GdRh (Pm-3m, No. 221)
functional: vdW-DF-cx
formation energy: -0.77 eV/atom
measured: formation enthalpy = -140 kJ/mol (give or take 0.022, by direct synthesis calorimetry)

LaOs2 (P63/mmc, No. 194)
functional: HSE06+D3
formation energy: -0.03 eV/atom

Th3P4-type La3S4
functional: DFT (r2SCAN)
formation energy: -2.47 eV/atom
measured: formation enthalpy = -401 kcal/mol, or -2.48 eV/atom (298 K)

sodium magnesium fluoride (NaMgF3) (Pnma, No. 62)
functional: BEEF-vdW
formation energy: -3.38 eV/atom
measured: formation enthalpy = -1716 kJ/mol (298 K)

PbVO3Cl (Pnma, No. 62)
functional: LAK
formation energy: -2.19 eV/atom

ZrGeTe4 (Cmc21)
functional: optB88-vdW
formation energy: -0.52 eV/atom

LaAu2Ge2 (I4/mmm, No. 139)
functional: BLYP
formation energy: -0.55 eV/atom

CsCl-type ScRu, at the r²SCAN equilibrium geometry
functional: RPA
formation energy: -0.53 eV/atom
measured: formation enthalpy = -89 kJ/mol (powder, direct synthesis calorimetry)

pyrophanite (manganese(II) titanate) (R-3, No. 148)
functional: DFT (r2SCAN)
formation energy: -2.84 eV/atom
measured: formation enthalpy = -1355.6 kJ/mol (298 K)

spinel MnFe2O4 (Fd-3m)
functional: r²SCANh
formation energy: -1.93 eV/atom
measured: formation enthalpy = -1226.3 kJ/mol (298 K)

B2 cesium bromide
functional: vdW-DF3-opt2
formation energy: -1.86 eV/atom
measured: formation enthalpy = -400 kJ/mol (298 K)

strontium peroxide (SrO2) (I4/mmm, No. 139)
functional: HSEsol
formation energy: -2.00 eV/atom
measured: formation enthalpy = -156.4 kcal/mol (single crystal, 298 K)